Computed values

Na3Ca3AlAs4 [P63mc] was studied in HSE, where its theoretical band gap equals 1.60 eV. FeRh<sub>3</sub> [P6<sub>3</sub>/mmc] was studied in r²SCAN, where its theoretical band gap equals 0.00 eV. Within DD-RSH-CAM with spin-orbit coupling, La<sub>3</sub>O<sub>6</sub>Sc [R-3] is found to have a theoretical band gap of 6.89 eV. F<sub>5</sub>GaMg [C2/c] was studied in HSE, where its theoretical band gap equals 8.21 eV. NaMn2O4 [Pnma] was studied in r²SCAN+U, where its theoretical band gap equals 0.70 eV. Within r²SCAN, Mg4Te3Se [Pmn21] is found to have a theoretical band gap of 3.08 eV. Within GW (G0W0@r²SCAN), AgInS<sub>4</sub>Si [I-4] is found to have a theoretical band gap of 3.23 eV. Hf<sub>3</sub>Ni<sub>7</sub> [P-1] was studied in r²SCAN, where its theoretical band gap equals 0.00 eV. Within HSE, Mg<sub>5</sub>S<sub>4</sub>Se [C2/m] is found to have a theoretical band gap of 3.36 eV. Within HSE, O<sub>10</sub>Si<sub>3</sub>SrY<sub>2</sub> [P-1] is found to have a theoretical band gap of 6.82 eV. BaLa2Sc2O7 [P42/mnm] was studied in HSE, where its theoretical band gap equals 5.32 eV. MnRh3 [Pm-3m] was studied in revTPSS, where its theoretical band gap equals 0.00 eV. Within HSE, Ag2CdSiTe3Se [P1] is found to have a theoretical band gap of 1.54 eV. Within r²SCAN, BaP<sub>8</sub> [P-1] is found to have a theoretical band gap of 1.02 eV. Within r²SCAN, AgO [P4<sub>2</sub>/mmc] is found to have a theoretical band gap of 0.00 eV. In the lab, AgO (P21/c) shows a band gap of 1.0 eV (lower end of a quoted experimental range). Within an optimally tuned hybrid with spin-orbit coupling, As2Se3 [C2/m] is found to have a theoretical band gap of 0.90 eV. In the lab, As2Se3 (P21/c) shows a band gap of 1.99 eV (single crystal, 10 K, electroabsorption). Sr5(BO3)3Br [C2221] was studied in PBE0, where its theoretical band gap equals 6.34 eV. P<sub>4</sub>S<sub>10</sub> [P-1] was studied in HSE, where its theoretical band gap equals 3.36 eV. Within HSE, GdCuO2 [R-3m] is found to have a theoretical band gap of 3.89 eV. double perovskite InO<sub>6</sub>Sr<sub>2</sub>Ta was studied in HSE, where its theoretical band gap equals 5.94 eV. As measured, it has a band gap of 3.84 eV (powder, diffuse reflectance). NaAlPH [P3m1] was studied in HSE, where its theoretical band gap equals 3.03 eV. Within HSE, half-Heusler BiPdSc [F-43m] is found to have a theoretical band gap of 0.35 eV. Within r²SCAN+rVV10, Bi<sub>2</sub>Ca<sub>3</sub>O [Cmcm] is found to have a theoretical band gap of 0.00 eV. BiCsO<sub>2</sub> [C2/c] was studied in HSE, where its theoretical band gap equals 3.35 eV. Co<sub>2</sub>La<sub>2</sub>O<sub>3</sub>S<sub>2</sub> [I4/mmm] was studied in r²SCAN, where its theoretical band gap equals 0.89 eV. Ga<sub>2</sub>Mn<sub>3</sub>O<sub>8</sub> [C2/m] was studied in HSE, where its theoretical band gap equals 2.48 eV. thortveitite-type As<sub>2</sub>Mg<sub>2</sub>O<sub>7</sub> was studied in HSE, where its theoretical band gap equals 5.52 eV. Within r²SCAN+U, popovite (As<sub>2</sub>Cu<sub>5</sub>O<sub>10</sub>) is found to have a theoretical band gap of 1.96 eV. Within r²SCAN, GaO<sub>3</sub>Si [P2<sub>1</sub>] is found to have a theoretical band gap of 2.64 eV. Within r²SCAN, Ge2Te3 [P-31m] is found to have a theoretical band gap of 0.00 eV. Within r²SCAN, H<sub>6</sub>MgZr<sub>2</sub> [P-3m1] is found to have a theoretical band gap of 0.00 eV. Within an optimally tuned hybrid with spin-orbit coupling, wurtzite-stannite Cu<sub>2</sub>MgS<sub>4</sub>Si is found to have a theoretical band gap of 3.45 eV. Measurements on Cu2MgS4Si (Pmn21) find a band gap of 3.2 eV (powder, UV/Vis/NIR diffuse reflectance).